Within hybrid DFT (HSE06), Br5 Hf2 O1 (#139) is found to have a calculated bandgap energy of 0.00 eV.

Within TASK, Cd3 Hg2 S6 Zn1 (#156) is found to have a calculated bandgap energy of 1.51 eV.

Within DFT-LDA, rock salt tin monotelluride (#225) (+1% uniaxial strain along [111]) is found to have a calculated bandgap energy of 0.00 eV. When unstrained SnTe (Fm-3m) is measured, the band gap is 0.18 eV.

pyrite titanium(IV) oxide was studied in MS2, where its calculated bandgap energy equals 1.79 eV. When TiO2 (TiO2(B)) is measured, the band gap is 3.0 eV (n-type).

Within DFT (PBEsol), Sn1 Sr3 Te4 (#25) (+2% uniaxial strain along [001]) is found to have a calculated bandgap energy of 0.90 eV.

Br1 H1 S1 Ti1 (#160) (on the lattice of TiSHCl) was studied in DSH, where its calculated bandgap energy equals 2.08 eV.

O3 Se5 W4 (#8) was studied in HSEsol, where its calculated bandgap energy equals 1.12 eV.

Within hybrid DFT (HSE06), Ca1 Ir1 Pt1 Sn4 Sr1 (#38) (-0.5% biaxial strain in the (001) plane) is found to have a calculated bandgap energy of 0.00 eV.

Mg5 Sc3 (#139) was studied in hybrid DFT (HSE06), where its calculated bandgap energy equals 0.00 eV.

Within DFT (PBEsol), Al1 Ga4 Sb5 (#8) (-1.6% biaxial strain in the (11-20) plane) is found to have a calculated bandgap energy of 0.15 eV. Experimentally, Al0.2Ga0.8Sb (alloy, F-43m) has a band gap of 0.94 eV (300 K, cast ingot, p-type 8.6e17 to 2.8e18 cm-3, optical).

Ag1 Cs3 K2 Sb2 (#166) (-3.6% biaxial strain in the (10-10) plane, other dimensions held) was studied in hybrid DFT (HSE06), where its calculated bandgap energy equals 1.83 eV.

Within HISS+SOC, Co1 Pd2 Sc4 Zn1 (#166) is found to have a calculated bandgap energy of 0.00 eV.

Zr6FeGaSn (P-6) was studied in DFT (PBEsol), where its calculated bandgap energy equals 0.00 eV.

InGaAl4As4P2 (Cm) (on the lattice of InGaAl4Sb4P2) was studied in B3PW91, where its calculated bandgap energy equals 1.31 eV.

Within mTASK, Au2 Cu1 In1 Pd1 (#156) is found to have a calculated bandgap energy of 0.00 eV.

Within r²SCAN-L, Cr1 Ir4 Pd1 Rh2 (#115) is found to have a calculated bandgap energy of 0.00 eV.

Nb1 Rh2 (#194) was studied in DFT (PBEsol), where its calculated bandgap energy equals 0.00 eV.

Within hybrid DFT (HSE06), Hf1 O6 Pt1 Sr2 (#12) (at 10 GPa) is found to have a calculated bandgap energy of 3.70 eV.

Within DFT (PBEsol), NaGaS2 (I-42d) is found to have a calculated bandgap energy of 2.61 eV.

Cr5 Ta1 (#65) (on the lattice of VCr5) was studied in hybrid DFT (HSE06), where its calculated bandgap energy equals 0.00 eV.

Ag1 Mn1 Te2 Tl1 (#22) (at 2 GPa) was studied in hybrid DFT (HSE06), where its calculated bandgap energy equals 1.41 eV.

platinum disulphide (#186) (on the lattice of PbS2) was studied in hybrid DFT (HSE06), where its calculated bandgap energy equals 1.38 eV. Measurements on unstrained PtS2 (P-3m1) find a band gap of 0.7 eV (powder, quoted from Hulliger).

Within BLYP+D3(BJ), C6H2Br2N2O (#19) (at 1 GPa) is found to have a calculated bandgap energy of 1.76 eV.

Within hybrid DFT (HSE06), NiAs-type AuSn (+2% biaxial strain in the (0001) plane) is found to have a calculated bandgap energy of 0.00 eV. As measured, unstrained AuSn (B8_1, P63/mmc) has a band gap of 0 eV (a metal, no gap).